GW (G0W0@r²SCAN) predicts that La2Hf2O7 (space group C2/m) has a theoretical direct gap Eg,dir of 5.913 eV.
HSE06 hybrid DFT gives Mg2ZnSe2Te (space group I-4m2) (lattice parameters set to Cd2ZnSe2Te values) a theoretical direct gap Eg,dir of 2.391 eV.
optB86b-vdW predicts that SnAs2O6F2 (space group P-3m1) has a theoretical direct gap Eg,dir of 2.251 eV.
DFT (PBEsol) predicts that BaHOCl (space group P63mc) (lattice parameters set to BaHOBr values) has a theoretical direct gap Eg,dir of 4.774 eV.
HSE06 hybrid DFT predicts that Li2Ga2Se3Te (space group C2) (-2% biaxial strain in the (010) plane) has a theoretical direct gap Eg,dir of 2.963 eV.
In experiments on ZnSnO3 (R-3), the band gap is 3.7 eV (powder, optical absorption). HSE06 hybrid DFT gives the zinc tin oxide ZnSnO3 (space group R32) a theoretical direct gap Eg,dir of 3.090 eV.
rVV10 gives WMo2Se2Te4 (space group P3m1) (+1% biaxial strain in the (0001) plane) a theoretical direct gap Eg,dir of 0.460 eV.
DFT-LDA predicts that YLiSTe (space group R-3m) has a theoretical direct gap Eg,dir of 2.124 eV.
HSE06 hybrid DFT gives α-Zn2V2O7 (-0.5% axial strain in the [001] direction) a theoretical direct gap Eg,dir of 4.357 eV, a total energy per atom referenced to zero strain of 0.135 meV/atom and a longitudinal stress in uniaxial tension (+) or compression (−) of -0.634 GPa.
Measurements on Si3N4 (Fd-3m) find a band gap of 4.8 eV (c (cubic)). HSE06 hybrid DFT gives γ-Si3N4 (space group Fd-3m) a theoretical direct gap Eg,dir of 4.847 eV.
HSE06 hybrid DFT predicts that Cu2Al2Te3S (space group C2) has a theoretical direct gap Eg,dir of 2.098 eV and a directionally averaged hole effective mass (harmonic mean) of 0.345 m_e.
In the lab, unstrained LaZnPO (P4/nmm) shows a band gap of 1.5 eV (approximate). DD-RSH-CAM predicts that LaZnPO (space group R-3m) (lattice parameters set to YZnPO values) has a theoretical direct gap Eg,dir of 2.566 eV.
HISS predicts that CuSiSbS (space group R3m) (lattice parameters set to CuSiAsS values) has a theoretical direct gap Eg,dir of 2.059 eV.
HSE06 hybrid DFT predicts that the rubidium sodium lithium selenide Rb2NaLiSe2 (space group P-4m2) has a theoretical direct gap Eg,dir of 3.304 eV.
DD-r²SCANH gives CsVOBrCl3 (space group P1) a theoretical direct gap Eg,dir of 3.619 eV.
HSE06 hybrid DFT gives the tin cadmium telluride SnCdTe2 (space group P3m1) ((0001) in-plane biaxial strain of +3%) a theoretical direct gap Eg,dir of 0.340 eV.
DFT-LDA gives the magnesium cadmium sulfide MgCd2S3 (space group P-3m1) ((0001) in-plane biaxial strain of +4.5%) a theoretical direct gap Eg,dir of 1.236 eV.
DFT (PBEsol) predicts that the aluminum vanadium oxide AlVO4 (space group Cmcm) has a theoretical direct gap Eg,dir of 3.167 eV.
HSE06 hybrid DFT gives the potassium sodium titanium telluride K2Na2TiTe4 (space group C222) a theoretical direct gap Eg,dir of 2.195 eV.
HSE06 hybrid DFT predicts that the calcium tin telluride Ca2SnTe3 (space group Immm) (+2% strain along [010], no Poisson relaxation) has a theoretical direct gap Eg,dir of 1.654 eV.
DD-r²SCANH gives Hf2TeSe4S2 (space group C2) a theoretical direct gap Eg,dir of 2.345 eV.
r2SCAN meta-GGA predicts that ordered CaTe0.2Se0.8 (space group Immm) (1.5 GPa) has a theoretical direct gap Eg,dir of 2.290 eV.
DD-r²SCANH gives TlTeS (space group P1) ((001) in-plane biaxial strain of +1.5%) a theoretical direct gap Eg,dir of 1.651 eV.
r2SCAN meta-GGA gives CsKMg2P2 (space group P4mm) a theoretical direct gap Eg,dir of 1.991 eV.
QSGW predicts that Ti2CN4 (space group P-3m1) (lattice parameters set to Hf2CN4 values) has a theoretical direct gap Eg,dir of 2.805 eV.
B3PW91 gives Hg6S5Se (space group P3m1) (remark: doubtful: the run may have ended in a false, metastable or unconverged electronic or spin state) a theoretical direct gap Eg,dir of 0.336 eV.
HISS predicts that the magnesium lanthanum titanium oxide MgLa2TiO6 (space group C2/m) has a theoretical direct gap Eg,dir of 5.770 eV.
HSE03+SOC predicts that BiInF4 (space group C2/c) has a theoretical direct gap Eg,dir of 2.206 eV and a directionally averaged hole effective mass (harmonic mean) of 1.158 m_e.
rSCAN gives the indium gallium aluminum nitride InGaAlN3 (space group P3m1) (2.5 GPa) a theoretical direct gap Eg,dir of 1.262 eV.
DFT-LDA predicts that ordered Ba0.5Ca0.5Te (space group R3m) has a theoretical direct gap Eg,dir of 1.875 eV.
As measured, In3PAs2 (alloy, F-43m) has a band gap of 0.7 eV (0 K, transmission edge and photoluminescence). HSE06 hybrid DFT predicts that In3PAs2 (space group Pmm2) has a theoretical direct gap Eg,dir of 0.660 eV.
HISS gives W3MoS3Se5 (space group P3m1) (-1% biaxial strain in the (0001) plane) a theoretical direct gap Eg,dir of 1.457 eV.